Computed values

PBE0 run on In4(P2S6)3 (P21/c) finished: cell volume per atom = 25 Å3/atom [lab value: volume = 22.39 Å³/atom (diffraction)]
PBE run on RhSb3 (Im-3) finished: cell volume per atom = 26 Å3/atom [lab value: volume = 24.59 Å³/atom (diffraction)]
SCAN run on Tl2TeI6 (P21/c, no. 14) finished: cell volume per atom = 42 Å3/atom [lab value: volume = 40.12 Å³/atom (diffraction)]
BLYP run on brown phase BaNd2CuO5 finished: cell volume per atom = 16 Å3/atom [lab value: volume = 14.49 Å³/atom (diffraction)]
optB88-vdW run on CaCl2-type CaBr2 (Pnnm, no. 58) finished: cell volume per atom = 32 Å3/atom [lab value: volume = 32.74 Å³/atom (diffraction)]
B3LYP run on Co2TiSi (Fm-3m) finished: cell volume per atom = 12 Å3/atom
PBE run on Heusler Mn2VAl (Fm-3m, no. 225) finished: cell volume per atom = 12 Å3/atom
revPBE+D3 run on antifluorite Be2C finished: cell volume per atom = 6 Å3/atom [lab value: volume = 6.77 Å³/atom (diffraction)]
r2SCANh run on InBr (Cmcm, no. 63) finished: cell volume per atom = 33 Å3/atom [lab value: volume = 32.67 Å³/atom (diffraction)]
revPBE+D3 run on half-Heusler HfPdSn (F-43m, no. 216) finished: cell volume per atom = 21 Å3/atom [lab value: volume = 20.83 Å³/atom (diffraction)]
HSE06 run on double perovskite Cs2TlAgBr6 finished: cell volume per atom = 35 Å3/atom
HSE06 run on clathrate-I Ba4Au3Ge20 finished: cell volume per atom = 24 Å3/atom [lab value: volume = 23.32 Å³/atom (diffraction)]